{"compound": "Cu2SSe", "space_group": "P-6m2", "system": "at 6 GPa", "method": "revPBE+D3(BJ)", "calculated band gap [eV]": 0.00}
{"compound": "Ba3In2O5F2", "space_group": "No. 139", "method": "HSE06+D3(BJ)-ATM", "calculated band gap [eV]": 3.32}
{"compound": "TaWMoP3", "space_group": "Cm", "method": "vdW-DF-cx", "calculated band gap [eV]": 0.00}
{"compound": "Zr2TiGeO8", "space_group": "No. 8", "method": "GGA-PBEsol", "calculated band gap [eV]": 3.18}
{"compound": "anatase (titanium dioxide)", "system": "(100)-plane biaxial strain: +1.6%", "method": "B3LYP", "calculated band gap [eV]": 3.84, "expt.": "unstrained TiO2 (anatase, I41/amd): band gap 3.2 eV"}
{"compound": "In2PSb", "space_group": "P-4m2", "method": "HSE03+SOC", "remark": "doubtful: the k-points may have missed a band edge, or a crossing of bands", "calculated band gap [eV]": 0.16}
{"compound": "TaNb3Se8", "space_group": "P2/m", "system": "+1.5% uniaxial strain along [100]", "method": "GGA-PBE", "calculated band gap [eV]": 0.00}
{"compound": "PdPt5Ge3", "space_group": "Amm2", "method": "SCAN", "calculated band gap [eV]": 0.00}
{"compound": "BiSbI6", "system": "2D sheet, ε = +2% along the shortest lattice translation, zero transverse strain", "method": "HSE", "calculated band gap [eV]": 2.88}
{"compound": "Y2CuO4", "space_group": "No. 139", "system": "cell parameters taken from Pr2CuO4", "method": "rSCAN", "calculated band gap [eV]": 0.00}
{"compound": "TiSnO4", "space_group": "No. 30", "method": "revPBE", "calculated band gap [eV]": 3.06}
{"compound": "SiCN2H5BrCl2", "space_group": "Pmm2", "system": "at 1.5 GPa", "method": "LDA", "calculated band gap [eV]": 0.89}
{"compound": "TaNb3O8", "space_group": "No. 65", "system": "shear strain of +5.4% between the [010] and [100] directions", "method": "GGA-PBEsol", "calculated band gap [eV]": 0.00}
{"compound": "HfGe2TiO8", "space_group": "No. 12", "method": "HSE", "calculated band gap [eV]": 3.10}
{"compound": "gold(I) bromide", "space_group": "No. 138", "method": "GW (G0W0@PBE)", "calculated band gap [eV]": 2.54}
{"compound": "Sn2SSe", "space_group": "No. 26", "method": "LDA", "calculated band gap [eV]": 0.55}
{"compound": "InSc2N3", "space_group": "No. 156", "system": "cell parameters taken from InGa2N3", "method": "mBJ", "calculated band gap [eV]": 3.24}
{"compound": "TaNbO5", "space_group": "P2/m", "system": "+1.5% biaxial strain in the (001) plane", "method": "HSE06@PBE", "calculated band gap [eV]": 4.35}
{"compound": "HfTiSe4", "space_group": "I-4m2", "method": "GGA-PBEsol", "calculated band gap [eV]": 0.00}
{"compound": "KNbSe2", "space_group": "No. 194", "system": "(0001)-plane biaxial strain: -1%", "method": "GW (G0W0@PBE)", "calculated band gap [eV]": 1.00}
{"compound": "HfWO5", "space_group": "No. 107", "method": "GGA-PBE", "calculated band gap [eV]": 1.61}
{"compound": "HfTaSnO6", "space_group": "No. 44", "method": "LAK", "calculated band gap [eV]": 0.00}
{"compound": "Al3GaBi4", "space_group": "No. 215", "system": "(001)-plane biaxial strain: +0.5%", "method": "r2SCAN+D3(BJ)", "calculated band gap [eV]": 0.00}
{"compound": "RbZn4As3", "space_group": "No. 123", "system": "(001)-plane biaxial strain: +1.5%", "method": "GGA-PBE", "calculated band gap [eV]": 0.00, "expt.": "unstrained RbZn4As3 (P4/mmm): band gap 0.58 eV (polycrystal, Arrhenius fit of intrinsic resistivity above 595 K)"}
{"compound": "4H-cadmium iodide", "method": "r2SCAN+D4", "calculated band gap [eV]": 2.59, "expt.": "band gap 3.47 eV (an indirect gap, at an unstated temperature, from the absorption edge)"}
{"compound": "Pb2BiTaO6", "space_group": "Amm2", "method": "HSE06@PBE", "calculated band gap [eV]": 2.37}
{"compound": "ZrNi7Si8", "space_group": "No. 38", "system": "cell parameters taken from ZrTi7Si8", "method": "GGA-PBEsol", "calculated band gap [eV]": 0.00}
{"compound": "rock-salt AgCl", "space_group": "Fm-3m", "system": "+2.4% biaxial strain in the (111) plane, other dimensions held", "method": "GW (G0W0@PBE)", "calculated band gap [eV]": 2.32, "expt.": "unstrained AgCl (rock-salt, Fm-3m): band gap 3.2 eV (300 K, indirect)"}
{"compound": "MoC2", "space_group": "No. 180", "method": "LDA", "calculated band gap [eV]": 0.00}
{"compound": "InAlPAs", "space_group": "No. 25", "system": "(001)-plane biaxial strain: +1.5%", "method": "PBE0@PBE", "calculated band gap [eV]": 2.20}
{"compound": "WMoO4", "space_group": "P-6m2", "system": "+1% uniaxial strain along [1-100]", "method": "GW (G0W0@PBEsol)", "calculated band gap [eV]": 1.18}
{"compound": "K3Sr", "space_group": "No. 221", "method": "r²SCAN", "calculated band gap [eV]": 0.00}